{"formula": "Sc5CuSe6S2", "sg": "R3m", "case": "(0001) in-plane biaxial strain of -1%", "xc": "r²SCAN", "cell volume per atom [Å³/atom]": 23.2}
{"formula": "ScBi3Ru2O9", "sg": "C2/m", "xc": "GGA-PBEsol", "DOS within ~0.4 eV of E_F [states/eV per atom]": 0.441, "spin polarisation near the Fermi level [%]": -29.81, "largest atomic spin magnetic moment [μ_B]": 0.623}
{"formula": "PtTl2F6", "sg": "P-3m1", "case": "-3% uniaxial deformation along [1-100]", "xc": "BLYP", "theoretical band gap E_g [eV]": 2.23}
{"formula": "ZrNiGe", "sg": "Pnma", "case": "+2% uniaxial strain along [010]", "xc": "GGA-PBEsol", "DOS within ~0.4 eV of E_F [states/eV per atom]": 0.526, "strain energy E_s [meV atom⁻¹]": 3.423, "axial stress under uniaxial loading (tensile positive) [GPa]": 3.468}
{"formula": "C7H5As", "sg": "Pc", "xc": "r2SCAN+rVV10", "cell volume per atom [Å³/atom]": 12.0}
{"formula": "Ru2Co3Pd2", "sg": "C2/m", "xc": "MACE-MPA-0 (machine-learned potential)", "remark": "without LO-TO splitting", "highest-frequency Γ mode without LO–TO splitting [1/cm]": 195}
{"formula": "TlHCl2", "sg": "P2_1/m", "xc": "vdW-DF-cx", "remark": "doubtful: it relaxed to a cell whose proportions differ from the given one's by over 8%", "cell volume per atom [Å³/atom]": 26.7}
{"formula": "Ag7Cu", "sg": "P4/mmm", "case": "(110) in-plane biaxial strain of +1%", "xc": "GGA-PBEsol", "cell volume per atom [Å³/atom]": 16.1}
{"formula": "monoclinic aluminum niobate", "sg": "C2/m", "case": "-0.75% uniaxial deformation along [010]", "xc": "r²SCAN", "remark": "doubtful", "conduction-band effective mass [m₀]": 1.37}
{"formula": "MgCdSSe", "sg": "R3m", "xc": "r2SCAN+SOC", "reciprocal of the direction-averaged inverse hole effective mass [m₀]": 0.454}
{"formula": "TiNbPt3Al3", "sg": "Pmm2", "xc": "BLYP", "DOS within ~0.2 eV of E_F [states/eV per atom]": 0.646}
{"formula": "tantalum monosulfide", "sg": "I4_1md", "xc": "MACE-MPA-0 (machine-learned potential)", "cell volume per atom [Å³/atom]": 15.2}
{"formula": "Ti4NbCN4", "sg": "R3m", "xc": "MACE-MPA-0 (machine-learned potential)", "C44 [GPa]": 202.6, "ν (Hill average)": 0.246, "speed of sound (longitudinal, polycrystalline) [km s⁻¹]": 9.235, "transverse wave speed c_T in a polycrystalline solid [km s⁻¹]": 5.363, "Debye temperature Θ_D from the average sound velocity [K]": 824.7}
{"formula": "Zr4C2SbS", "sg": "P-6m2", "xc": "HISS", "DOS within ~0.2 eV of E_F [states/eV per atom]": 0.288}
{"formula": "Sc2CrCu9", "sg": "P4/mmm", "xc": "PET-OMat-S (machine-learned potential)", "enthalpy of formation [eV/atom]": 0.05}
{"formula": "PtAuAg10", "sg": "Cm", "case": "+0.8% uniaxial deformation along [010]", "xc": "PET-MAD-S 1.6 (machine-learned potential)", "strain energy E_s [meV atom⁻¹]": 0.404, "axial stress under uniaxial loading (tensile positive) [GPa]": 0.936}
{"formula": "Nb2Al", "sg": "I4/mmm", "xc": "r²SCAN", "unit cell dimension a [Å]": 3.449, "c lattice constant [Å]": 8.786, "crystal density [g/cm3]": 6.762, "average nearest-neighbor distance [Å]": 2.844, "experimental value": "Nb2Al (P42/mnm): density 6.9 g/cm³"}
{"formula": "trirutile-type magnesium tantalate", "case": "+3% uniaxial deformation along [110]", "xc": "HSE", "cell volume per atom [Å³/atom]": 11.6, "experimental value": "unstrained MgTa2O6 (P42/mnm): volume 11.38 Å³/atom (diffraction)"}
{"formula": "Cr2Fe", "sg": "Cmcm", "xc": "r²SCAN", "enthalpy of formation [eV/atom]": 0.32}
{"formula": "Na2FeBr4", "sg": "Cmmm", "case": "spin-parallel state", "xc": "BLYP", "total magnetic moment per atom [Bohr magnetons per atom]": 0.57}
{"formula": "Al4SnSe8", "sg": "R3m", "xc": "PET-MAD-S 1.6 (machine-learned potential)", "lowest optical phonon frequency at Γ (imaginary shown as negative) [1/cm]": 58.45}
{"formula": "ordered Pb2CdTe2.5Se0.5", "sg": "C2/m", "case": "(001) in-plane biaxial strain of -3%", "xc": "r2SCAN+SOC", "remark": "doubtful: the gap is so narrow that the bands may be crossed or inverted", "theoretical smallest direct gap [eV]": 0.388}
{"formula": "Mg2Pd6B", "sg": "Fm-3m", "xc": "SevenNet-l3i5 (machine-learned potential)", "cell volume per atom [Å³/atom]": 15.0}
{"formula": "Ag2LiSbTe4", "sg": "I-42m", "xc": "GGA-PBEsol", "C44 [GPa]": 10.69, "ν (Hill average)": 0.383, "speed of sound (longitudinal, polycrystalline) [km s⁻¹]": 2.800, "transverse wave speed c_T in a polycrystalline solid [km s⁻¹]": 1.219, "Debye temperature Θ_D from the average sound velocity [K]": 128.9}